Simulation summary

With GGA-PBEsol, we obtain for a neutral germanium antisite on the gallium site (next to 9 Ga and 3 Ge) in Ga3Ge2 in R-3m (35-atom cell, Ga-rich) (remark: doubtful: it includes the strain energy of another functional's geometry) a defect formation energy of -0.11 eV.
Experimentally, Pd (Fm-3m) has a shear modulus of 43.5 GPa (fcc), a Young's modulus of 112 GPa (fcc, 298 K), a C11 of 226.1 GPa (single crystal, 300 K), a C12 of 175.2 GPa (280 K), a C44 of 71.37 GPa (single crystal, 293 K, ultrasonic) and a Poisson's ratio of 0.393 (polycrystal, 291 K, pure, cast). Calculations on fcc Pd with GGA-PBE yield a shear modulus (VRH average) of 41.51 GPa, an E_VRH of 115.1 GPa, a C11 of 198.5 GPa, a C12 of 153.9 GPa, a C44 of 62.80 GPa and a VRH Poisson's ratio of 0.386.
Calculations on SnGe3 in P-4m2 with GGA-PBEsol yield a density of states within about 0.4 eV of the Fermi energy of 0.073 states/eV per atom and a ΔE_mix vs. Fd-3m Ge and Fd-3m Sn of 37.42 meV atom⁻¹.
Calculations on the (111) surface of Ag3Pt in Pm-3m (9.3 Å film) with EAM (force field) yield a surface energy γ of 1.24 J/m^2.
With RPBE, we obtain for C2SiTa in P3m1 a density of states within about 0.4 eV of the Fermi energy of 0.253 states/eV per atom.
Calculations on the La2NiSi3(11-20) surface in P-6m2 (4.0 Å film) with DFT-LDA yield a mean nearest-neighbour distance of 2.454 Å, an extent of the slab's atomic coordinates along the surface normal of 2.358 Å and a shortest interatomic contact of 2.210 Å.
Calculations on the (100) surface of In5P2Sb3 in Imm2 (8.9 Å film) with DFT-LDA yield an ionization energy of 4.97 eV.
Calculations on Cu2Sb-type MnAlGe in P4/nmm with GGA-PBEsol yield an E_form of -0.23 eV per atom.
Calculations on a nanosheet of ordered BiSbS0.5Te0.5Se2 in Pm (2 layers) with PET-OMat-S+D3(BJ) (machine-learned potential) yield a cleavage energy of 0.37 J/m^2.
Calculations on AgAlLi2 in F-43m with rSCAN yield a density of states within about 0.2 eV of the Fermi energy of 0.303 states/eV per atom and an average Fermi velocity of 10.57 10⁵ m/s.
Experiment gives W0.5Mo0.5SSe (alloy, P63/mmc) an optical gap of 1.74 eV (nanostructure, UV-Vis absorbance). Calculations on ordered W0.5Mo0.5SSe in Cm with HSE06@PBE yield a calculated band gap E_g of 1.33 eV.
Calculations on ordered TiSi0.5Ge0.5 in P-6m2 with PET-OMat-S (machine-learned potential) yield a C44 of 100.3 GPa and a VRH Poisson's ratio of 0.334.
With GGA-PBEsol, we obtain for a bismuth-for-cadmium substitution (site 2 of 2) in ordered Mg0.25Cd0.5Zn0.25Se in P1 (1 in 8) (remark: doubtful: the moment doesn't fit the electron count, so bands are partly filled on this k-mesh) a total spin moment m_s of the cell of 0.749 Bohr magnetons and a highest spin moment of any atom of 0.211 Bohr magnetons.
When Si0.5Ge0.5 (alloy, amorphous) is measured, the optical gap is 1.45 eV (film, hydrogenated a-Si,Ge:H, about 50 at.% Ge, glow discharge, Tauc plot). Calculations on ordered Si0.5Ge0.5 in P6_3mc with HSEsol yield a calculated band gap E_g of 1.00 eV.
In the lab, MgO (Fm-3m) shows an ionisation energy of 6.7 eV (MIES). With GGA-PBE, we obtain for the zinc-blende MgO(110) surface (9.6 Å film) an ionization energy of 5.52 eV.
With DFT-LDA, we obtain for a (11-20)-oriented slab of AuPd (about 8 Å thick) an electron work function of 5.50 eV.
Calculations on Bi3Ge4SbTe10 in Pm with PBE0 (remark: doubtful: it includes the strain energy of another functional's geometry) yield an E_mix (ref. Ge2Sb2Te5 and Ge2Bi2Te5, both Cm) of -1.352 meV atom⁻¹.
Calculations on the neutral calcium vacancy in CaCuO2 in P4/mmm (32-atom cell) with r²SCAN yield a density of states within about 0.4 eV of the Fermi energy of 0.257 states/eV per atom.
With GGA-PBEsol, we obtain for a sheet of SnO an E_vac − E_CBM of 2.52 eV.
With r²SCAN, we obtain for W substituting for Zr (14-fold site) in ZrTi2O in Cmmm (12.5% W) a density of states within about 0.4 eV of the Fermi energy of 0.689 states/eV per atom.
Calculations on the (100) surface of PtNi4 in C2/m (10.8 Å film) with GGA-PBEsol yield a mean nearest-neighbour distance of 2.421 Å, an extent of the slab's atomic coordinates along the surface normal of 9.612 Å and a shortest interatomic contact of 2.356 Å.
With GGA-PBE, we obtain for ordered La2Hf1.5Zr0.5O7 in R-3m an E_form of -3.52 eV per atom.
Calculations on a neutral silicon antisite on the germanium site in ordered Ge1.5Si1.5N4 in P-6 (28-atom cell) with HSE yield a calculated widest DOS gap near the Fermi level E_F of 4.903 eV and a calculated energy separation between the highest filled and lowest empty states of 4.903 eV.
Calculations on the B2FeNi(100) surface in Pmn2_1 (9.2 Å film) with PET-OMat-S (machine-learned potential) yield a surface energy γ of 2.80 J/m^2.